formula	symmetry	functional	K0 [GPa]	measured
hafnium monosulfide (HfS)	P4/nmm	DFT (r2SCAN)	132	-
rocksalt yttrium monoselenide	-	DFT (r2SCAN)	85	bulk modulus = 82 GPa (powder, high-pressure energy-dispersive XRD)
B20 PdGa	-	DFT (LDA)	170	-
Sc2CBi	P63/mmc	DFT-PBEsol	97	-
Sc₃RhO	Cmcm	DFT-PBEsol	125	-
TiNb2C2	C2/c	r2SCAN+rVV10	215	-
ScZr₂Sb	P4₂/mmc	r2SCAN+rVV10	98	-
ZrB	Cmcm	DFT (r2SCAN)	174	-
Cu₈Hg₃IrSi₄Te₈Se₈	C2	r2SCAN+rVV10	66	-
V₂O₃(OH)₂	C2/m	r2SCAN+U+rVV10	87	-
BaPd₃Ag₂	Cmmm	DFT (r2SCAN)	91	-
La2Y2O	P4/mmm	DFT (r2SCAN)	54	-
Zn4TeSe3	R3m	r2SCAN+rVV10	63	-
Sr₄CoNbO₈	Cmmm	DFT (r2SCAN)	141	-
Ca₂Ru₃O₈	C2/m	DFT (r2SCAN)	136	-
B2 YPd	-	DFT (r2SCAN)	97	-
Sc₆RuBi₂	P6̄2m	r2SCAN+rVV10	77	-
benitoite (BaTiSi₃O₉)	-	DFT (r2SCAN)	120	bulk modulus = 117.9 GPa (benitoite, low-pressure hexagonal, single crystal, single-crystal X-ray diffraction compression)
Y₃As₂Te	P3̄m1	DFT (r2SCAN)	75	-
half-Heusler NiZnSb	-	DFT-PBEsol	113	-
MnCoSi2	P21	DFT (r2SCAN)	207	-
BaTa2O6	Pbam	DFT (r2SCAN)	137	-
NdFe5Ga7	Imm2	DFT (r2SCAN)	109	-
hexagonal perovskite barium nickelate	-	r2SCAN+U	99	-